DFT results

According to PBEsol, Ge5C3(010) surface in Cm (5.0 Å thick) has a surface energy σ of 0.50 J m⁻².
At the PBE level, ordered HgS0.5Se0.5(010) surface in Cm (8.5 Å thick) shows a calculated smallest valence-to-conduction band gap at the same k-point of 0.969 eV.
At the PET-OMat-S+D3(BJ) (machine-learned potential) level, MoW2S5Se in Cm shows a Hill-averaged shear modulus GH of 36.99 GPa, a Young's modulus (Voigt–Reuss–Hill average) of 90.94 GPa and an isotropic Poisson ratio (VRH) of 0.229.
At the PBE level, the (100) surface of GaSb in I-4m2 (16.6 Å film) shows a surface energy σ of 0.32 J m⁻².
According to LDA, V2CB(110) surface in P4/mmm (8.4 Å thick) has a mean density of states in a window of roughly ±0.2 eV centred on EF of 0.447 states/eV per atom.
At the LDA level, an isolated sheet of ordered SnS0.5Se1.5 in Pc (1-layer) (remark: doubtful) shows an electron affinity χ of 5.45 eV.
At the r2SCAN+D3(BJ)-ATM level, rocksalt lithium chloride in Fm-3m shows a ⟨ε∞⟩ of 2.858, a mean long-wavelength refractive index of 1.691 and a ne − no of 0.000. As measured, it has an electronic permittivity of 2.78 and a refractive index of 1.66 (rocksalt, single crystal).
At the PET-OMAD-S (machine-learned potential) level, a neutral interstitial C atom in body-centered cubic tungsten (32-atom supercell, referenced to the pure elements) shows a formation energy of 1.78 eV.
According to r2SCAN, a neutral Te antisite on the Zn site in ZnHg2TeS2 in Cm (30-atom supercell, referenced to the pure elements) has a formation energy of 3.21 eV.
At the PBE+D3(BJ) level, an isolated sheet of beta-gallium(II) sulfide (1-layer) shows a cleavage energy Ecl of 0.28 J m⁻².
According to PET-MAD-S 1.6 (machine-learned potential), ordered In0.5Al0.5P0.5As0.5 in R3m has a volume of 24.3 Å^3/atom.
According to PBEsol, Sn2HfGeO8 in P2/m has an enthalpy of formation of -2.21 eV/atom.
At the r2SCAN level, a neutral interstitial F atom in PbTiBa2O6 in P4mm (30-atom supercell, referenced to the pure elements) shows a formation energy of -0.35 eV.
According to rev-vdW-DF2, an isolated sheet of rhombohedral molybdenum disulphide (3L) (remark: doubtful) has an ionisation energy of 5.40 eV. As measured, MoS2 (2H monolayer, P63/mmc) has an ionisation energy of 6.02 eV (monolayer, UPS).
At the r2SCAN level, Sn substituting for As (site 5 of 6) in Ga2InAs3 in P3m1 (1 out of 18) shows an a-axis lattice constant of 4.099 Å, a cell length c of 20.56 Å, a mean distance between the dopant and its 4 nearest neighbours of 2.676 Å and a ΔV_atom/V_atom of 1.260 %.
At the PBE level, the (0001) surface of alpha-Ga2O3 in R-3c (4.5 Å film) shows a calculated bandgap energy of 2.22 eV. In the lab, bulk Ga2O3 (α, corundum, R-3c) shows a band gap of 5.1 eV.
According to MACE-MPA-0 (machine-learned potential), h-zirconium ruthenium phosphide(10-10) surface in P-62m (16.7 Å thick) has a surface energy σ of 1.99 J m⁻².
According to PET-OMat-S (machine-learned potential), ordered Ta0.5Nb0.5N in Cmc2_1 has a lowest zone-center optical phonon frequency (negative if imaginary) of 176.0 cm-1.
At the HSE06@PBE level, SnSeS(110) surface in Imma (5.4 Å thick) shows a calculated bandgap energy of 1.74 eV. Measurements on SnSeS (alloy, P-3m1) find a band gap of 1.59 eV (nanostructure, diffuse reflectance).
At the PBEsol level, niobium arsenide in I4_1md shows an a-axis lattice constant of 3.443 Å, a cell length c of 11.61 Å, a mass density of 8.103 g/cm³, an average nearest-neighbor distance ⟨dNN⟩ of 2.605 Å and a minimum distance between any two atoms of 2.605 Å. In experiments on it, a = 3.452, c = 11.68 Å (NbAs type) and the density is 7.93 g/cm³ (tetragonal).
At the PET-OMat-S (machine-learned potential) level, Ni3Zn2Pt in C2/m shows a volume of 12.5 Å^3/atom.
At the PBEsol level, YSc2InN4 in C2/m shows a volume of 12.3 Å^3/atom.
According to PBEsol, NiPd2Co(110) surface in Pmm2 (8.5 Å thick) has a calculated bandgap energy of 0.00 eV.
According to PBEsol, hexagonal sodium bismuthide(0001) surface in P6_3/mmc (9.6 Å thick) has an electron affinity χ of 2.74 eV.
At the PBEsol level, ordered Cd0.5Zn0.5Se(010) surface in Cm (6.2 Å thick) shows a surface energy σ of 0.34 J m⁻².
At the PBE level, B4PN3 in P-43m shows a hole effective mass (harmonic mean over directions) of 0.423 m₀, a Hill-averaged shear modulus GH of 261.2 GPa, a Young's modulus (Voigt–Reuss–Hill average) of 596.6 GPa, a largest normal-mode wavenumber at the simulation cell's Brillouin-zone center of 1153 cm-1 and a formation energy referenced to the F-43m phases of BN and BP of 480.5 meV/atom.
According to LDA, P substituting for O in montroydite (mercury(II) oxide) in Pnma (1 out of 16) has a total spin magnetic moment of the cell of 1 μ_B and a maximum local spin moment of 0.425 μ_B.
According to PBEsol, a (001) film of Ag2In5 (about 7 Å thick ({210} on the underlying cubic axes)) (remark: doubtful) has a mean density of states in a window of roughly ±0.2 eV centred on EF of 0.391 states/eV per atom.
According to PBEsol, magnesium tin nitride(11-20) surface in R3m (3.4 Å thick) has an electron affinity χ of 4.23 eV.
At the PBEsol level, NbTa2HfO8 in Imm2 shows a calculated bandgap energy of 0.00 eV.
According to PBE, LiH in Fm-3m has an ε(0) of 15.0. As measured, it has a static permittivity of 12.9.
At the PBE level, the (100) surface of Ga2Te5 in I4/m (3.9 Å film) shows a calculated bandgap energy of 0.00 eV. In the lab, Ga2Te5 (I4/m) shows a smallest direct gap of 1.36 eV (film, optical absorption corrected for scattering).